* spinel LiCr2O4: PBEsol (remark: doubtful) spin polarization P close to the Fermi level 98.68 %
* monoclinic Co4B3 (C2/c), uniaxial strain ε = +1% along [100]: PBEsol longest Co bond length in the first coordination shell 2.233 Å, avg. transverse strain εT -0.372 %
* monoclinic InB5N5P (Cm): PET-MAD-S 1.6+D3(BJ) (machine-learned potential) heat of formation -0.95 eV/atom
* Pt3PdSi4 (Pm): PET-OMat-S (machine-learned potential) bulk elastic modulus 167 GPa
* KScTi2O6 (Fm-3m): B3LYP computed energy band gap 2.84 eV
* rhombohedral TaWCSi (R3m), +2% equibiaxial strain in (0001), other strain components zero: PBE computed energy band gap 0.00 eV
* bismuth(III) iodide (BiI3), two-dimensional crystal: LDA valence band maximum below the vacuum level 6.55 eV
* Co3Al2GeO8 (Imm2): PBE (remark: doubtful) DOS within ~0.4 eV of EF 0.394 states/eV per atom, spin polarization P close to the Fermi level -1.70 %
* fluorite-type platinum dialuminide: PBE second-order elastic constant C44 41.35 GPa
* SnGe4Si (P3m1): GFN1-xTB (tight binding) (remark: without LO-TO splitting) ω_max(Γ) 346 1/cm
* trigonal ordered Ge0.25Si0.75O2 (P3): PBEsol computed energy band gap 4.51 eV
* orthorhombic La2ZnO4 (Cmce): PBE electron effective mass m* 1.37 m₀
* rhombohedral SnZnO2 (R-3m), under 12 GPa pressure: PBEsol a-axis lattice constant 3.106 Å, unit-cell parameter c 16.66 Å, ρ_calc 7.731 g cm⁻³, ⟨dNN⟩ 2.192 Å, average of the 6 shortest interatomic distances from the Sn site 2.454 Å
* orthorhombic CsCNS (Pnma): PBEsol volume 25.5 A^3/atom [measured: volume = 26.31 Å³/atom (diffraction)]
* cubic ordered BaZr0.5Ti0.5O3 (Fm-3m), under uniaxial strain of -3.6% in the [001] direction, other dimensions fixed: rigid-ion Morse (force field) strain-induced change in total energy 16.99 meV atom⁻¹, axial stress under uniaxial loading (tensile positive) -11.88 GPa
* hexagonal ZrSiC2 (P63mc): PET-OMat-S (machine-learned potential) volume 13.6 A^3/atom